DFT results

According to vdW-DF-C09, In4GaP2As3 (space group No. 160) has a heat of formation of -0.20 eV/atom.

At the PBE+D3(BJ) level, ZnO (space group No. 136) shows a heat of formation of -1.39 eV/atom. Measurements on ZnO (zincite, P63mc) find a formation enthalpy of -348.3 kJ/mol, or -1.805 eV/atom (298 K).

At the PBE+D3 level, an atomically thin sheet of BiSbS3 shows a heat of formation of -0.31 eV/atom.

According to PBEsol, Sr3Hf2SnO9 (space group P4/mmm) has a heat of formation of -3.09 eV/atom.

At the optB88-vdW level, Pb4Sn2P2O13 (space group No. 44) shows a heat of formation of -1.59 eV/atom.

According to PBE, MgHgNF (space group No. 156) has a heat of formation of -0.90 eV/atom.

According to TPSS, BaTaNO2 (space group No. 123) has a heat of formation of -2.37 eV/atom.

According to PBE, WCoSi (space group No. 62) has a heat of formation of -0.38 eV/atom.

At the PBEsol level, SnSi4Ge5 (space group No. 44) shows a heat of formation of 0.04 eV/atom.

According to PBEsol, NbW (space group No. 166) has a heat of formation of 0.43 eV/atom.

At the r2SCAN+D3(BJ) level, Bi4Ge (space group No. 139) (remark: doubtful: it includes the strain energy of another functional's geometry) shows a heat of formation of 0.28 eV/atom.

According to MACE-MPA-0 (machine-learned potential), Cs2PbSiO4 (space group No. 164) has a heat of formation of -1.13 eV/atom.

At the PET-OMAD-S (machine-learned potential) level, Ga3NPAs (space group No. 156) shows a heat of formation of -0.19 eV/atom.

At the PBE+D3(BJ) level, CdHgSSe (space group P3m1) (remark: doubtful: it includes the strain energy of another functional's geometry) shows a heat of formation of -0.44 eV/atom.

At the r2SCAN level, NbMo2CrN4 (space group No. 187) (remark: doubtful: it includes the strain energy of another functional's geometry) shows a heat of formation of -0.61 eV/atom.

At the PBE level, MgMn5Ir2 (space group No. 38) (remark: doubtful) shows a heat of formation of -0.05 eV/atom.

According to r2SCAN+rVV10, PbGeO2Te (space group No. 107) (remark: doubtful: it relaxed to a cell whose proportions differ from the given one's by over 8%) has a heat of formation of -0.78 eV/atom.

According to PET-OMAD-S (machine-learned potential), CaMg2 (space group I4/mmm) has a heat of formation of -0.06 eV/atom. Measurements on CaMg2 (P63/mmc) find a formation enthalpy of -39.42 kJ/mol (acid solution calorimetry).

At the PET-OMat-S (machine-learned potential) level, HfNiGeSi (space group No. 31) shows a heat of formation of -0.42 eV/atom.

According to WC, AgNiAsI (space group R3m) (remark: doubtful: it includes the strain energy of another functional's geometry) has a heat of formation of 0.01 eV/atom.

According to PBE, InGaAlAs3 (space group No. 8) has a heat of formation of -0.35 eV/atom.

According to PBEsol, MgZr2As3Cl (space group No. 123) has a heat of formation of -0.96 eV/atom.

At the PBE level, Ta4Co7P6 (space group No. 229) shows a heat of formation of -0.54 eV/atom.

At the LDA level, BaSr2Sn3O6 (space group No. 5) shows a heat of formation of -2.28 eV/atom.